First-principles data

Crystal	Space group	Theory	Remark	Result	expt.
Tl2CoPdCl6	P4/mmm	r²SCAN+U+rVV10	-	average volume per atom 23.4 A^3/atom	-
NaSbTeSe	Pm	r²SCAN+rVV10	-	theoretical density 4.91 g/cm³; ΔE vs. competing phases 5 meV per atom; cohesive energy 2.92 eV per atom	-
YbPO4 (ytterbium orthophosphate)	I41/a	r²SCAN	-	formation energy -3.01 eV per atom	YbPO4 (I41/amd): formation enthalpy = -1937 kJ/mol (powder, 298 K, oxide-melt drop solution calorimetry)
BaAuTeF	P-6m2	r²SCAN+rVV10	-	formation energy -2.04 eV per atom	-
Li4SnS4 (lithium orthothiostannate)	I41/a	TASK	-	computed offset of the lowest direct gap above the band gap from the TASK meta-GGA 0.16 eV	-
spinel zinc chromite	-	r²SCAN+U	-	r2SCAN+U thermal pressure coefficient at 300 K 2.90 MPa/K	-
MgS2O7 (magnesium disulfate)	P212121	r²SCAN	-	theoretical density 2.52 g/cm³; ΔE vs. competing phases 27 meV per atom; cohesive energy 4.52 eV per atom	-
AgAsO3	R-3	r²SCANh	-	computed band gap Eg 1.98 eV	-
spinel iron(II) orthogermanate	-	r²SCAN+U	-	spin polarisation of the current along its most favourable direction 0.0 %; max. AM spin splitting 0.00 eV; average altermagnetic (AM) splitting of opposite-spin bands 0.000 eV; energy of the lowest non-altermagnetic order relative to the lowest altermagnetic order -6.0 meV per magnetic atom	-
Mg2Cd3Pb4	Cmme	r²SCAN	-	theoretical density 8.68 g/cm³; cohesive energy 2.01 eV per atom; electronic density of states at the Fermi level N(EF) 0.39 per eV per atom	-
ScRh2Al3	P4/mmm	r²SCAN	the magnetic order is undecided	magnetization M 0.09 μ_B/atom	-
K2NiPdF6	Fm-3m	GGA-PBE	-	computed band gap Eg 0.62 eV	-